Simulation summary

compound & symmetry & system & experimental value & functional & result \\
\hline
As₃B₃In₂Sb₂ & Imm2 & - & - & PET-OMat-S (machine-learned potential) & shear modulus (Hill average) 19.48 GPa; Young's modulus (Hill average) 53.39 GPa; Poisson's ratio (Hill average) 0.371; longitudinal speed of sound in a polycrystal 4.068 km/s; transverse speed of sound in a polycrystal 1.845 km/s; elastic Debye temperature 223.8 K \\
CaAu2Sn7 & I4/mmm & +0.75% uniaxial strain along [001] & - & HSE06 & density of states within about 0.2 eV of the Fermi level 0.403 states/eV per atom \\
CrNa₂O₄Sc & P2/m & - & - & r2SCAN & electron effective mass 1.03 electron masses \\
Ba₅Bi₂OTe & P4/mmm & - & - & vdW-DF3-opt1 & volume 37.9 Å³ per atom \\
C10H24N2NiO6 & C2 & at 3 GPa & - & rVV10 & largest spin moment on one atom 1.589 μB \\
MnPd₁₁ & Immm & ferromagnetic (001) sheets with alternating magnetization & - & r2SCAN & density of states within about 0.4 eV of the Fermi level 1.274 states/eV per atom; largest spin moment on one atom 4.118 μB \\
Ta₅V₃ & P4/mmm & +2% isotropic strain within the (001) plane & - & HSE06 & density of states within about 0.2 eV of the Fermi level 1.218 states/eV per atom \\
alpha-lead dioxide & Pbcn & +1.6% uniaxial strain parallel to [001] & - & r2SCAN & energy relative to the unstrained cell 1.251 meV/atom; uniaxial stress, positive in tension 1.992 GPa \\
B₃ReU & P6₃/mmc & - & volume 11.40 Å³/atom (diffraction) & mBEEF & volume 11.0 Å³ per atom \\
Au₃Sn & Pmmn & - & - & r2SCAN & formation energy -0.02 eV per atom \\
AgBiCuK₄Sb & Cm & - & - & EV93 & electron effective mass 0.37 electron masses \\
GeMg₂Se₄ & Fd3̄m & +0.75% isotropic strain within the (001) plane & - & PBEsol & energy relative to the unstrained cell 0.546 meV/atom; mean in-plane stress, positive in tension 0.524 GPa \\